Simulation summary

| Formula | Space group | System | Functional | Remark | Result | experiment |
|---|---|---|---|---|---|---|
| potassium yttrium telluride (KYTe2) | R3m | temperature: 300 | Boltzmann equation in PET-MAD, on a structure that the potential relaxed and DFT didn't | - | proportion of lattice thermal conductivity due to interband phonon tunnelling at 300 K (Boltzmann transport, machine-learned interatomic potential) 2.13 %; fraction of the scattering of heat-carrying phonons arising from four-phonon (4ph) processes at 300 K in a Boltzmann transport calculation with a machine learning interatomic potential (MLIP) 9.7 %; phonon mean free path at which the normalized cumulative κL reaches 0.5 (BTE with an MLFF, T = 300 K) 17.8 nm; MLIP lattice thermal conductivity in the a direction at 300 K from the phonon BTE 3.45 W m⁻¹ K⁻¹; lattice thermal conductivity κb at 300 K from BTE calculations with an ML potential 3.45 W m⁻¹ K⁻¹; lattice thermal conductivity along the c axis at 300 K (BTE, MLIP) 1.59 W m⁻¹ K⁻¹ | - |
| Hg2As3P | C2 | (100) surface | DFT (r2SCAN) | - | specific surface energy 0.45 J/m² | - |
| K2NaAgAl4S8 | P212121 | - | r2SCAN+rVV10 | - | magnetic moment per atom 0.00 μB per atom | - |
| calcium tin nitride (CaSnN2) | R-3m | - | DFT (r2SCAN) | - | mean atomic volume 13.1 A^3/atom | - |
| zinc telluride (ZnTe) | - | - | DFT (r2SCAN) | - | B0 50 GPa | bulk modulus = 51 GPa (cubic ZnS type, mean cation polyhedral modulus, equals crystal's by symmetry) |
| zinc palladium oxide (Zn4PdO5) | P2/m | - | DFT (r2SCAN) | - | magnetic moment per atom 0.00 μB per atom | - |
| mercurous tungstate (Hg2WO4) | C2/c | - | r2SCAN with independent particles and HSE06's gap, at 589 nm | - | birefringence at 589 nm (if below the direct band gap) 0.539; sub-direct-gap refractive index n(589 nm) 2.47 | - |
| neodymium copper aluminum oxide (NdCu3Al4O12) | Im-3 | - | r2SCAN+U | - | mean atomic volume 9.2 A^3/atom | - |
| nickel tungsten oxide (NiW2O6) | P42/mnm | - | r2SCAN+U | - | B0 216 GPa | - |
| BaIr2 | Fd-3m | - | DFT (r2SCAN) | - | calculated band gap 0.00 eV | - |
| AlGeS | R-3m | - | hybrid DFT (HSE06) | - | electron complexity factor (HSE06) 6.4; HSE06 conduction-band effective mass in the light-mass direction 0.47 m_e; maximum eigenvalue of the electron effective mass tensor at the HSE06 level 0.86 m_e; minimum vertical separation between the two lowest conduction bands near the CBM (HSE06) 0.16 eV; assured electron complexity factor (HSE06) 6.4; assured electron density-of-states effective mass (HSE06) 1.89 m_e | - |
| potassium gallium selenide (KGaSe2) | I-4m2 | (110) face | r2SCAN+rVV10 | - | specific surface energy 0.40 J/m² | - |
| barium iron nitride (BaFeN2) | C2/c | temperature: 300 | Boltzmann equation in PET-OMat, on a structure that the potential relaxed and DFT didn't | - | proportion of lattice thermal conductivity due to interband phonon tunnelling at 300 K (Boltzmann transport, machine-learned interatomic potential) 5.62 %; fraction of the scattering of heat-carrying phonons arising from four-phonon (4ph) processes at 300 K in a Boltzmann transport calculation with a machine learning interatomic potential (MLIP) 10.8 %; phonon mean free path at which the normalized cumulative κL reaches 0.5 (BTE with an MLFF, T = 300 K) 7.6 nm; MLIP lattice thermal conductivity in the a direction at 300 K from the phonon BTE 2.37 W m⁻¹ K⁻¹; lattice thermal conductivity κb at 300 K from BTE calculations with an ML potential 1.13 W m⁻¹ K⁻¹; lattice thermal conductivity along the c axis at 300 K (BTE, MLIP) 8.14 W m⁻¹ K⁻¹ | - |
| yttrium tantalum niobium oxide (YTaNb2O6) | Cmcm | - | hybrid DFT (HSE06) | - | calculated band gap 1.98 eV | - |
| manganese iron sulfide (Mn4FeS5) | C2/m | - | DFT (r2SCAN) | - | mean atomic volume 18.0 A^3/atom | - |
| lithium magnesium orthosilicate (Li2MgSiO4) | I-4 | - | DFT (r2SCAN) | - | ΔHf -2.79 eV per atom | - |
| In6Ga | Pbcm | - | r2SCAN, for the best-conducting or the mean polarisation | - | lowest plasmon energy for the electric field along the most conductive direction or averaged over directions 11.33 eV | - |
| Sr3Ag8TiNb3O13 | P4/nmm | - | r2SCAN+rVV10, from the optical spectrum | - | Drude plasma frequency 3.89 eV | - |
| selenium dioxide (SeO2) | P41212 | - | r2SCAN+rVV10 | - | mean atomic volume 13.9 A^3/atom | SeO2 (P42/mbc): volume = 14.65 Å³/atom (173 K, diffraction) |
| Sr3SnI2 | C2/m | temperature: 900, bands: hse06 | Boltzmann transport at a constant relaxation time (r2SCAN's bands fitted to HSE06's, with spin-orbit coupling) | - | Seebeck coefficient α (no doping, 900 K) -303 uV/K | - |
| 2H-gallium phosphide | - | temperature: 300, bands: hse06, carriers: holes, doping: 19 | strained cells' levels (r2SCAN, without spin-orbit coupling) | - | valence-band deformation potential 2.7 eV | - |
| strontium vanadium molybdenum oxide (Sr2VMoO6) | P4/mmm | - | DFT (r2SCAN) | - | magnetic moment per atom 0.00 μB per atom | - |
| Y2Pd2O7 | Fd-3m | - | DD-r2SCANH with spin-orbit coupling | - | calculated band gap 2.48 eV | - |
| alpha-PbO2-type manganese(II) fluoride(021) slab | - | - | DFT (r2SCAN) | - | specific surface energy 0.62 J/m² | - |
| NiCuSi | P63/mmc | - | DFT (r2SCAN) | - | B0 193 GPa | - |
| BeB2S4 | Pc | - | Boltzmann equation in the hybrid HSE06 | - | relative weight of the Wigner coherence term in κ_lat at 300 K (BTE with the HSE06 hybrid functional) 0.26 %; highest-to-lowest directional ratio of lattice thermal conductivity κl at 300 K obtained by solving the BTE with HSE06 1.37; lowest directional lattice thermal conductivity at 300 K from the Boltzmann transport equation with HSE06 43.27 W m⁻¹ K⁻¹; phonon ⟨Γ/ω⟩ at 300 K (HSE06, BTE) 0.38 %; HSE06 lattice thermal conductivity κ_lat at 300 K, averaged over x, y and z 50.6 W m⁻¹ K⁻¹ | - |
| Ba2SnTaO6 | Fm-3m | - | DFT (r2SCAN) | - | largest atomic magnetic moment 0.13 μB; saturation magnetic polarisation Js 0.00 T; lowest energy among non-FM spin configurations, referenced to FM -13 meV per magnetic atom | - |
| Ni2O3 | R-3 | - | r2SCAN+U | - | largest atomic magnetic moment 1.55 μB; saturation magnetic polarisation Js 0.51 T; lowest energy among non-FM spin configurations, referenced to FM 3.9 meV per magnetic atom | - |
| hafnium pyrophosphate (HfP2O7) | P21/c | - | DFT (r2SCAN) | - | density 4.10 g/cm^3; crystal binding energy relative to isolated atoms 6.17 eV per atom | HfP2O7 (Pa-3): density = 4.278 g/cm³ (X-ray) |
| TaFe2Ru9Ga2Al4(110) slab | C2/m | - | DFT (r2SCAN) | - | electron work function 4.71 eV | - |
| Hf2Ta2C2AsP | P-6m2 | - | DFT (PBEsol) | - | B0 222 GPa | - |
| Al3Te5 | P21 | (001) surface | DFT (r2SCAN) | perhaps lowered by a distortion | specific surface energy 0.22 J/m² | - |